Task: estimate the r2SCAN result for ZrPtNi₂Si₄ in Pm.
Answer: volume 14.6 Å³/atom

Q: What does SevenNet-l3i5 (machine-learned potential) give for ordered Hf₀.₅Zr₀.₅Se₂ in P2₁/m?
A: The volume is 23.4 Å³/atom.

Task: estimate the GFN1-xTB (tight binding) result for zincblende GaN.
Answer: volume 12.9 Å³/atom
In experiments on GaN (P63mc), the volume is 11.52 Å³/atom (diffraction).

Task: estimate the PBE result for OsFe₂Rh₁₁C₆ in Cm.
Answer: volume 11.6 Å³/atom

Q: What does LDA give for In4PAs2Sb in R3m (+2% biaxial strain in the (0001) plane)?
A: The volume is 29.2 Å³/atom.

Task: estimate the PBEsol result for PtBi in Pm3̄m.
Answer: volume 20.9 Å³/atom
Measurements on PtBi (P63/mmc) find a volume of 22.13 Å³/atom (diffraction).

Q: What does SevenNet-l3i5 (machine-learned potential) give for Lu₃AlO₆ in Pm?
A: The volume is 13.1 Å³/atom.

Q: What does r2SCAN give for ordered Mg₀.₅Zn₀.₅S₀.₅Se₀.₅ in P3m1 (pressure: 1.5 GPa)?
A: The volume is 22.2 Å³/atom.

Task: estimate the RPBE result for Mo₂Rh₂Cu in I4mm.
Answer: volume 14.6 Å³/atom

Q: What does PBEsol give for SrZn2Ge2 in I4/mmm (+1% uniaxial strain along [100])?
A: The volume is 19.9 Å³/atom.

Q: What does PET-OMat-S (machine-learned potential) give for Ga-II in I4̄3d (-0.8% uniaxial strain parallel to [111])?
A: The volume is 19.2 Å³/atom.
Measurements on unstrained Ga (Cmcm) find a volume of 18.68 Å³/atom (257 K, diffraction).

Q: What does SevenNet-l3i5 (machine-learned potential) give for NiFe in R-3m?
A: The volume is 11.3 Å³/atom.
In the lab, NiFe (P4/mmm) shows a volume of 11.49 Å³/atom (diffraction).

Q: What does PBE give for pyrite-type PtP₂ in Pa3̄?
A: The volume is 15.9 Å³/atom.
When PtP2 (Pa-3) is measured, the volume is 15.40 Å³/atom (diffraction).

Q: What does PET-MAD-S 1.6 (machine-learned potential) give for Li2SbNbO6 in R3?
A: The volume is 10.4 Å³/atom.

Q: What does PET-MAD-S 1.6+D3(BJ) (machine-learned potential) give for Ca₂ZrSnO₆ in P4/mmm (pressure: 10 GPa)?
A: The volume is 12.6 Å³/atom.

Q: What does PET-MAD-S 1.6 (machine-learned potential) give for Mg₃ScAg₄ in P4/mmm (ordered P4/mmm structure with 50% unlike-atom pairs)?
A: The volume is 18.6 Å³/atom.

Task: estimate the PBEsol result for Pd₂Au₃Cu₂Si₃ in P2/m (+1.6% uniaxial strain parallel to [010]).
Answer: volume 15.2 Å³/atom

Q: What does PBE give for TiTaNb₂N₄ in P2/m (pressure: 2.5 GPa)?
A: The volume is 10.4 Å³/atom.

Task: estimate the GFN1-xTB (tight binding) result for SnGe₅ in P2₁.
Answer: volume 22.5 Å³/atom

Q: What does PBE give for Ba₂ScNbO₆ in P4/mmm?
A: The volume is 14.3 Å³/atom.

Q: What does BLYP give for ordered Mg₀.₂Zn₀.₈S in R3m (pressure: 16 GPa)?
A: The volume is 18.4 Å³/atom.

Task: estimate the PBE result for ordered Hf₀.₅Ti₀.₅Si₀.₅Ge₀.₅ in Pmmm.
Answer: volume 16.9 Å³/atom

Task: estimate the PBEsol result for ordered GaP₀.₂₅Sb₀.₇₅ in Pmm2.
Answer: volume 26.3 Å³/atom

Q: What does LDA give for Ni₅Al₃ in Cmmm (-1% equibiaxial strain in (001))?
A: The volume is 10.8 Å³/atom.